formula  space group  case  functional  remark  result  experiment
IrPtGe  P-62m  -  PBEsol+SOC  -  computed band gap Eg 0.0 eV  -
InGaAt6  C2  -  r2SCAN+D3(BJ)  -  wavenumber of the lowest-lying optical phonon at the Brillouin zone centre (negative if imaginary) 30.86 1/cm  -
Ti2GaN  R3m  on the lattice of Ti2AlN  r²SCAN  -  mean distance to the closest neighbouring atom 2.262 angstrom; average of the 12 shortest interatomic distances from the Ga site 2.897 angstrom  -
tetragonal Co2GeS4  I-42m  -  PBEsol+DMFT  doubtful: the run may have ended in a false, metastable or unconverged electronic or spin state  largest lasting magnetic moment of any d shell in the paramagnetic regime 1.257 μ_B; maximum instantaneous local moment of a d shell 1.862 μ_B; mass enhancement m*/m 3.177  -
orthorhombic Na2AgCl3  Immm  -2% isotropic strain within the (001) plane  PBE0  -  computed band gap Eg 4.6 eV  -
Cs2PbZn2Se4  C2/m  -  BLYP  -  effective mass of electrons 0.41 m_0  -
HfMoN  P4/nmm  -  PET-MAD-S 1.6 (machine-learned potential)  -  bulk modulus B 236 GPa  -
B20 nickel monosilicide  P213  -  HSE12s  -  wavenumber of the lowest-lying optical phonon at the Brillouin zone centre (negative if imaginary) 107.5 1/cm  -
PbFCl-type yttrium fluorosulfide  -  -  HSE06  -  volume 16 Å^3/atom  YSF (P63/mmc): volume 19.88 Å³/atom (diffraction)
orthorhombic Zr2TiNb6  Fmmm  -  HSEsol  -  density of electronic states g(E) within roughly 0.2 eV on either side of the Fermi level 1.152 states/eV per atom  -
α-BaZrP2O8  -  -  HSE06  -  crystal density 3.814 g/cm^3; mean distance to the closest neighbouring atom 1.679 angstrom; a-axis lattice constant 8.658 angstrom; cell parameter along the b axis 5.320 angstrom; unit-cell edge length c 7.920 angstrom; conventional unit-cell parameter β 92.75 °  a = 8.563, b = 5.308, c = 7.896 Å (298 K, powder X-ray diffraction, on the paper's own axes)
Ba2ZrTiO6  Fm-3m  -  rSCAN  doubtful: it includes the strain energy of another functional's geometry  heat of formation -3.5 eV per atom  -